Calculated properties

In the lab, Hg3I2Te2 (C2/c) shows a volume of 34.77 Å³/atom (diffraction).
Q: What does r2SCAN+D3 give for cubic Hg₃I₂Te₂ (space group I2₁3, cubic)?
A: The average volume per atom is 36.0 Å3/atom.

Q: What does HSE06+D3 give for monoclinic Cd₃I₁₀Sr₂ (space group C2/m, monoclinic)?
A: The average volume per atom is 35.6 Å3/atom.

Task: estimate the r2SCAN+rVV10 result for YAcF6 (space group P21/m).
Answer: average volume per atom 13.6 Å3/atom

Q: What does r2SCAN give for monoclinic Ag₂Cl₄Hg (space group P2₁/m, monoclinic)?
A: The average volume per atom is 24.9 Å3/atom.

Task: estimate the r2SCAN result for MgMn2(BO3)2 (space group P21212).
Answer: average volume per atom 10.0 Å3/atom

Q: What does r2SCAN+rVV10 give for monoclinic BrCuSeTe (space group P2₁/c, monoclinic)?
A: The average volume per atom is 26.6 Å3/atom.

Task: estimate the PBE result for tetragonal Hf₂InPt₂Sb (space group I4̄2d, tetragonal).
Answer: average volume per atom 21.8 Å3/atom

As measured, Ba3MgNb2O9 (P-3m1) has a volume of 13.65 Å³/atom (diffraction).
Q: What does PBE give for Ba3MgNb2O9 (space group P-3m1)?
A: The average volume per atom is 14.0 Å3/atom.

Task: estimate the r2SCAN result for YFe3Co2 (space group Cmmm).
Answer: average volume per atom 14.4 Å3/atom

Task: estimate the r2SCAN result for Cs4CuO4 (space group P-421c).
Answer: average volume per atom 25.6 Å3/atom

Q: What does r2SCAN give for monoclinic B₆GdMgOs (space group P2/m, monoclinic)?
A: The average volume per atom is 10.2 Å3/atom.

Q: What does r2SCAN give for hexagonal strontium nickelate (SrNiO₃) (space group P6₃22, hexagonal) (spin polarisation off)?
A: The average volume per atom is 13.7 Å3/atom.

Q: What does PBE give for orthorhombic B₃Ta₂Y (space group Cmcm, orthorhombic) (spin polarisation off)?
A: The average volume per atom is 13.6 Å3/atom.

When TlBF4 (Pnma) is measured, the volume is 16.96 Å³/atom (diffraction).
Q: What does r2SCAN give for orthorhombic thallium tetrafluoroborate (TlBF₄) (space group Pnma, orthorhombic)?
A: The average volume per atom is 15.4 Å3/atom.

Task: estimate the r2SCAN+U result for Fe3AlO6 (space group R3).
Answer: average volume per atom 9.7 Å3/atom

Experiment gives CaFe3O5 (Cmcm) a volume of 10.62 Å³/atom (diffraction).
Q: What does r2SCAN+U+rVV10 give for CaFe3O5 (space group Cmcm)?
A: The average volume per atom is 10.6 Å3/atom.

Task: estimate the r2SCAN+rVV10 result for Ag2ReBr6 (space group R-3).
Answer: average volume per atom 26.4 Å3/atom

Task: estimate the r2SCAN+U result for tetragonal ClFV (space group I4₁md, tetragonal).
Answer: average volume per atom 18.6 Å3/atom

Task: estimate the PBE result for tetragonal EuGe₂Ni₂ (space group I4/mmm, tetragonal).
Answer: average volume per atom 17.2 Å3/atom

Q: What does r2SCAN+U give for ZnNi5O8 (space group P1)?
A: The average volume per atom is 9.8 Å3/atom.

Task: estimate the r2SCAN+rVV10 result for monoclinic La₄O₅Se₂ (space group C2/m, monoclinic).
Answer: average volume per atom 19.2 Å3/atom

Task: estimate the PBE result for cubic Li₃Si (space group Fm3̄m, cubic).
Answer: average volume per atom 14.5 Å3/atom

Task: estimate the r2SCAN+rVV10 result for tetragonal AuGaNa₄ (space group I4/mcm, tetragonal).
Answer: average volume per atom 25.4 Å3/atom

When KFeO2 (Pbca) is measured, the volume is 15.55 Å³/atom (diffraction).
Q: What does r2SCAN+U give for rhombohedral potassium ferrite (KFeO₂) (space group R3, rhombohedral)?
A: The average volume per atom is 18.2 Å3/atom.

Q: What does PBE give for orthorhombic Cs₅GdS₄ (space group Cmc2₁, orthorhombic)?
A: The average volume per atom is 45.7 Å3/atom.

Experimentally, NaClO4 (Cmcm) has a volume of 13.58 Å³/atom (diffraction).
Task: estimate the PBE result for orthorhombic sodium perchlorate (NaClO₄) (space group Cmcm, orthorhombic).
Answer: average volume per atom 15.4 Å3/atom

When Li2Se (Fm-3m) is measured, the volume is 18.05 Å³/atom (diffraction).
Task: estimate the HSEsol result for tetragonal lithium selenide (Li₂Se) (space group P4/nmm, tetragonal).
Answer: average volume per atom 16.5 Å3/atom

Q: What does r2SCAN give for beta-osmium tetraphosphide?
A: The average volume per atom is 15.7 Å3/atom.

In the lab, Cs2CuF6 (Fm-3m) shows a volume of 19.41 Å³/atom (diffraction).
Q: What does r2SCAN give for Cs2CuF6 (space group I4/mmm)?
A: The average volume per atom is 19.8 Å3/atom.

Q: What does r2SCAN give for Y2IrGe4 (space group Amm2)?
A: The average volume per atom is 20.3 Å3/atom.

Q: What does r2SCAN give for tetragonal B₂Ni₂Ti (space group I4/mmm, tetragonal)?
A: The average volume per atom is 9.4 Å3/atom.

Task: estimate the r2SCAN+rVV10 result for monoclinic chloryl fluoride (ClO₂F) (space group Cm, monoclinic).
Answer: average volume per atom 15.9 Å3/atom